compound & space group & system & theory & remark & result & measured \\
\hline
SnCuPdLu & F$\bar{4}$3m, cubic & - & DFT (r2SCAN) & - & ΔH$_{f}$ -0.63 eV/atom & - \\
IrLiRb$_{2}$O$_{6}$ & Fm$\bar{3}$m, cubic & - & SCAN0 & - & photon energy at which the absorption coefficient reaches 10 μm⁻¹ 2.673 eV; R(589 nm) 28.04 %; index of refraction n for 589 nm light 3.250; k at 589 nm 0.055; index of refraction n for 193 nm light 1.415; k at 193 nm 0.000 & - \\
wurtzite ZnO & P63mc & - & r²SCAN+D4 & - & average volume per atom 11.8 Å³ per atom & volume 11.90 Å³/atom (298 K, diffraction) \\
ZnNaAsO$_{4}$ & I$\bar{4}$, tetragonal & - & r²SCAN0 & - & computed bandgap 6.07 eV & - \\
CuPtZr$_{4}$ & Cmmm, orthorhombic & - & EAM (force field) & doubtful: it relaxed to a cell whose proportions differ from the given one's by over 8% & lowest Γ-point phonon frequency excluding acoustic modes (imaginary reported as negative) 54.90 1/cm & - \\
Al$_{2}$NiRh & Fm$\bar{3}$m, cubic & - & SevenNet-l3i5 (machine-learned potential) & - & ΔH$_{f}$ -0.89 eV/atom & - \\
Cu2Al2Se3Te & C2 & - & DFT-PBEsol & doubtful & mean clamped-ion dielectric constant 8.958; polarization-averaged long-wavelength refractive index 2.993 & - \\
GaZnCa & P6$_{3}$/mmc, hexagonal & under an applied pressure of 0.5 GPa & SG4 & - & density of states within about 0.2 eV of the Fermi energy 0.396 states/eV per atom & - \\